Calculations on CdCu2SeSnTe3 in #8 with DFT-LDA yield an electronic density of states near the Fermi level (within about 0.2 eV) of 0.063 states/eV per atom. With HSE06 hybrid DFT, we obtain for Mo2Ta3 in #166 an electronic density of states near the Fermi level (within about 0.2 eV) of 0.564 states/eV per atom. Calculations on Rb2PdH2 in I4/mmm with sX-LDA yield an electron effective mass m* of 0.34 m_e. With HSE06 hybrid DFT, we obtain for Au2Ca2PSb in #156 an E_form of -0.86 eV per atom. With HSE06 hybrid DFT, we obtain for CdPd2Zr in #225 (remark: doubtful: it includes the strain energy of another functional's geometry) an E_form of -0.72 eV per atom. Calculations on Ta3Nb5AlGaGe2 in P1 with r²SCAN+SOC yield an electronic density of states near the Fermi level (within about 0.4 eV) of 0.618 states/eV per atom and a Ta8AlGaGe2–Nb8AlGaGe2 mixing energy (P422 endmembers as reference) of 2.473 meV per atom. With GGA-PBEsol, we obtain for AlFe2Ga3O8 in #166 (remark: not the ground state) an electronic density of states near the Fermi level (within about 0.4 eV) of 0.415 states/eV per atom, a spin polarization near E_F of -98.30 %, a Hill shear modulus of 69.55 GPa, a polycrystalline Young's modulus (Hill) of 185.8 GPa, a c11 of 306.2 GPa and a c12 of 148.4 GPa. Calculations on CuFSeSr in #129 with WC (remark: without LO-TO splitting) yield an ω_max(Γ) of 298 cm-1. With rev-vdW-DF2, we obtain for BaCaHP in #186 (remark: without LO-TO splitting) an ω_max(Γ) of 899 cm-1. Calculations on AlF6Rh in #148 (+3% axial strain in the [1-100] direction) with B3PW91 yield a calculated bandgap energy of 4.46 eV. Calculations on CGe3Si2 in #44 (+1% biaxial strain parallel to (001), zero out-of-plane strain) with HSE06 hybrid DFT yield a frequency of the lowest Γ-point optical mode (negative values denote imaginary frequencies) of 108.5 cm-1. Calculations on Re2SSeTe2 in #156 with GGA-PBEsol yield an electronic density of states near the Fermi level (within about 0.2 eV) of 0.928 states/eV per atom and a highest spin moment of any atom of 0.000 μ_B. Calculations on CuInPdTi in #216 with r2SCAN meta-GGA yield a mean atomic volume of 15.7 Å^3/atom. With GGA-PBEsol, we obtain for CsCl-type RhIn in Pm-3m (-3% biaxial strain in the (001) plane) a mean atomic volume of 16.2 Å^3/atom. In the lab, unstrained RhIn (Pm-3m) shows a volume of 16.32 Å³/atom (diffraction). Calculations on Ba2LaO6Ta in #148 (-1.2% isotropic strain within the (10-10) plane) with HSE06+BSE (remark: doubtful) yield a binding energy E_bind of the lowest momentum-direct exciton of 0.624 eV and a RI at 589 nm (incl. excitons) of 2.190. With optB88-vdW, we obtain for Cl6In2LaNa in #146 a mean atomic volume of 30.1 Å^3/atom. Calculations on In3Ga3Al2N8 in R3m with HISS+SOC yield a calculated lowest direct bandgap of 2.082 eV. With GFN1-xTB (tight binding), we obtain for Al2BiGa3P4 in #160 a mean atomic volume of 24.5 Å^3/atom. With HSE06 hybrid DFT, we obtain for MgRu2Ti in #123 a calculated bandgap energy of 0.00 eV. With r2SCAN meta-GGA, we obtain for MgCN2 in C2/m a Hill shear modulus of 30.28 GPa, a polycrystalline Young's modulus (Hill) of 83.11 GPa, a Poisson's ratio from the Hill-averaged bulk and shear moduli of 0.372, a speed of sound (longitudinal, polycrystalline) of 7.757 km/s, a transverse sound velocity v_t of the polycrystalline aggregate of 3.500 km/s and an elastic Debye temperature θ_D of 531.6 K. Calculations on Cu3Mo2NiTi6 in #107 with r²SCAN+rVV10 (remark: doubtful: the cell and its end members may not have kept one structure) yield a Ti3MoCu2–Ti3MoNi2 mixing energy (P4/mmm endmembers as reference) of 2.148 meV per atom. With DFT-LDA, we obtain for AlLiS2 in #115 a Hill shear modulus of 21.67 GPa, a polycrystalline Young's modulus (Hill) of 57.48 GPa, a c11 of 117.3 GPa, a c12 of 18.41 GPa and a c13 of 39.19 GPa. Calculations on NNbTi in #157 with r2SCAN meta-GGA (remark: doubtful) yield a phonon contribution to the basal-plane electrical resistivity at 300 K of 72.43 uOhm cm, a phonon resistivity ρ_ph parallel to c at T = 300 K of 56.89 uOhm cm, a total EPC strength λ of 0.290 and an average distance an electron travels between collisions at 300 K of 5.143 nm. Calculations on Ba2MnO2P2Zn2 in #139 with r2SCAN meta-GGA yield a frequency of the lowest Γ-point optical mode (negative values denote imaginary frequencies) of 68.27 cm-1.